Calculated properties

- InSc3Sr2O8 (space group No. 8): GGA-PBEsol atomic volume 12.6 Å^3/atom
- Ca4AsSe2Cl (space group No. 139): PET-MAD-S 1.6 (machine-learned potential) (remark: without LO-TO splitting) maximum zone-center phonon frequency (no LO-TO splitting) 218 cm⁻¹
- AuRb2H5 (space group No. 107): HSE06 calculated band gap 2.54 eV
- Ga3CuAs2Te2 (space group No. 115): GW (G0W0 from r²SCAN) calculated band gap 0.71 eV
- Sn3GeSi6 (space group R3m): optB88-vdW atomic volume 25.3 Å^3/atom
- ZnMg3Si2O8 (space group No. 166): r²SCAN atomic volume 9.4 Å^3/atom
- MoTiN (space group No. 31): GGA-PBEsol wavenumber of the lowest-lying optical phonon at the Brillouin zone centre (negative if imaginary) 165.6 cm⁻¹, electron-phonon coupling strength λ 0.427, electron mean free path at 300 K 4.800 nm
- Zn2Cd2S3Te (space group No. 156): r²SCAN atomic volume 24.5 Å^3/atom
- CoLaH6 (space group No. 166), under biaxial strain of -1.5% in the (0001) plane: GGA-PBEsol static relative permittivity 26.7
- N (space group No. 2), P = 2 GPa: QSGW calculated band gap 13.39 eV; vs expt.: N2 (Pa-3): optical gap = 8.5 eV (film, 6 K, VUV absorption)
- cubic Al3Zr, P = 12 GPa: HISS electronic density of states near the Fermi level (within about 0.2 eV) 0.403 states/eV per atom, average electron speed at the Fermi level 7.836 10⁵ m/s
- ZnInGaTe4 (space group I-4): PET-OMAD-S (machine-learned potential) atomic volume 31.1 Å^3/atom
- Hg2Au2YMg (space group No. 164): HSE06 calculated band gap 0.00 eV
- Mg2YSbO6 (space group No. 146), same cell size and shape as YCd2SbO6: HISS calculated lowest direct band-gap energy E_dir 5.517 eV
- Ga4NSbPAs (space group No. 82): WC (remark: doubtful: it includes the strain energy of another functional's geometry) ΔEf -0.18 eV per atom
- IrB (space group I41md): r²SCAN electronic density of states near the Fermi level (within about 0.2 eV) 0.361 states/eV per atom, average electron speed at the Fermi level 3.640 10⁵ m/s, orientationally averaged unscreened plasma frequency 3.846 eV, c-axis Drude plasma frequency 4.811 eV, mean ρ0 × λ over crystal directions 15.90 10⁻¹⁶ Ω m², resistivity–mean free path product in the basal plane 19.43 10⁻¹⁶ Ω m²
- AlSr2O4 (space group No. 139): GGA-PBEsol Voigt–Reuss–Hill shear modulus 60.62 GPa, E_VRH 156.1 GPa, stiffness matrix element C11 204.8 GPa, stiffness matrix element C12 60.59 GPa, stiffness matrix element C13 90.28 GPa, stiffness matrix element C33 216.2 GPa
- Ba4PoTe3 (space group No. 221): r²SCAN (remark: without LO-TO splitting) maximum zone-center phonon frequency (no LO-TO splitting) 97 cm⁻¹
- SrMgZnAl2 (space group Imm2): SevenNet-l3i5 (machine-learned potential) (remark: without LO-TO splitting) maximum zone-center phonon frequency (no LO-TO splitting) 260 cm⁻¹
- SnLaMg (space group No. 129): r²SCAN-L (remark: doubtful: it includes the strain energy of another functional's geometry) ΔEf -0.63 eV per atom
- GaCdAsTe (space group No. 160): MACE-MPA-0 (machine-learned potential) (remark: without LO-TO splitting) maximum zone-center phonon frequency (no LO-TO splitting) 197 cm⁻¹
- HfAsP (space group No. 129): r²SCAN unit cell dimension a 3.622 Å, unit cell dimension c 7.981 Å, theoretical density 9.021 g/cm³, mean nearest-neighbour (NN) spacing 2.681 Å
- 1T-PdSe2, P = 2 GPa: rVV10 electronic density of states near the Fermi level (within about 0.2 eV) 0.435 states/eV per atom, average electron speed at the Fermi level 5.518 10⁵ m/s
- 2H-TaSe2 (space group P63/mmc), +2.25% shear strain between [1-100] and [0001]: HSE06+D3(BJ) (remark: without LO-TO splitting) maximum zone-center phonon frequency (no LO-TO splitting) 285 cm⁻¹